Calculated properties

[CHGNet 0.3.0 (machine-learned potential)] NbTiHf2O8 (Cm, No. 8): isotropic shear modulus μ (Hill approximation) = 27.42 GPa, modulus of elasticity (Hill average) = 76.96 GPa, ν (Hill average) = 0.404, longitudinal wave velocity of the polycrystalline aggregate = 5.239 km/s, isotropic aggregate VS = 2.107 km/s, elastic Debye temperature θD = 294.7 K
[GW (G0W0@PBE)] rutile TiO2 (P4_2/mnm, No. 136): calculated lowest direct band-gap energy E_dir = 3.118 eV [measured: smallest direct gap 3.2 eV (rutile)]
[GW (G0W0@PBE)] 2H-SiC, under biaxial strain of -2% in the (11-20) plane: calculated lowest direct band-gap energy E_dir = 4.771 eV [measured: unstrained SiC (cubic, F-43m): smallest direct gap 6.0 eV (300 K)]
[DFT-PBEsol] Mn4TaSc (P-6m2, No. 187), under biaxial strain of +0.8% in the (0001) plane: cell length a = 4.810 angstrom, cell parameter along the c axis = 7.804 angstrom, ρ = 9.464 g/cm^3, average distance from each atom to its closest neighbor = 2.497 angstrom, shortest Sc–neighbor distance in the first coordination shell = 2.794 angstrom, d_max from Sc to its first coordination shell = 2.945 angstrom
[DFT-r2SCAN] Zn2Mg5O7 (C2/m, No. 12), +4.5% uniaxial deformation along [010], cell otherwise fixed: average distance from each atom to its closest neighbor = 2.101 angstrom, shortest O–neighbor distance in the first coordination shell = 2.094 angstrom, d_max from O to its first coordination shell = 2.206 angstrom
[DFT (LDA)] Pb3C2Ge (P3m1, No. 156), 3 GPa: density of states N(E) averaged over approximately EF ± 0.4 eV = 0.244 states/eV per atom
[PET-OMat-S (machine-learned potential)] AgNiMn2Sb2 (R3m, No. 160): formation enthalpy = 0.02 eV per atom
[r²SCAN+rVV10] BaSnO2 (P4mm): frequency of the lowest Γ-point optical mode (negative values denote imaginary frequencies) = 137.4 cm^-1
[DFT-r2SCAN] HgP2 (P2_1/c, No. 14), in the ZnP2 lattice (remark: doubtful): electron effective mass m* = 0.67 m_0
[DFT-PBEsol] ZnMg3S3Se (Pmm2, No. 25) (remark: without LO-TO splitting): highest-frequency Γ mode without LO–TO splitting = 354 cm^-1
[r²SCAN+D4] β-GaSe (P6_3/mmc, No. 194): calculated lowest direct band-gap energy E_dir = 1.299 eV [measured: smallest direct gap 1.97 eV (powder, diffuse reflectance)]
[DFT-r2SCAN] FeRuAl2O6 (C2/m, No. 12): average volume per atom = 12.1 Å^3/atom